Simulation summary

hexagonal FeNbAs (P$\bar{6}$2m) was studied in WC (remark: not the ground state; doubtful: it includes the strain energy of another functional's geometry), where its E$_{form}$ equals -0.5 eV atom⁻¹.

rhombohedral Zn$_5$Hg$_2$S$_5$Se$_2$ (R3m) (ε$_{biax}$ = +0.8% in the (0001) plane) was studied in HSE06, where its calculated lowest direct band-gap energy E$_{dir}$ equals 1.720 eV, its E(ε) − E(0) equals 0.960 meV atom⁻¹ and its mean in-plane stress σ$_∥$ (positive = tensile) equals 0.957 GPa.

monoclinic Ga$_6$Pt$_2$Mo$_2$Nb (Cm) (lattice parameters set to NbMo$_2$Pt$_2$Al$_6$ values) was studied in PBEsol, where its density of states within about 0.4 eV of the Fermi energy equals 0.611 states/eV per atom.

tetragonal Pt$_2$Ti (I4$_1$/amd) was studied in MACE-MPA-0 (machine-learned potential), where its softest optical mode frequency at q = 0 (negative if unstable) equals 53.15 1/cm.

orthorhombic Cs$_3$H$_2$F (Immm) was studied in PET-MAD-S 1.6 (machine-learned potential) (remark: without LO-TO splitting), where its highest-frequency Γ mode without LO–TO splitting equals 607 1/cm.

Within r2SCAN, monoclinic SnPd (P2$_1$/m) is found to have an average volume per atom of 19 Å^3/atom. Experimentally, SnPd (Pnma) has a volume of 18.74 Å³/atom (diffraction).

Within r2SCAN, trigonal Hf$_6$C$_2$B (P$\bar{3}$1m) (P$\bar{3}$1m chemical order, 67% hetero-pairs) is found to have an average volume per atom of 17 Å^3/atom.

cubic ordered Zr$_{0.75}$Ti$_{0.25}$O$_2$ (P$\bar{4}$3m) (P = 7.5 GPa) was studied in r2SCAN, where its m$_h$* (harmonic average over directions) equals 2.305 m0.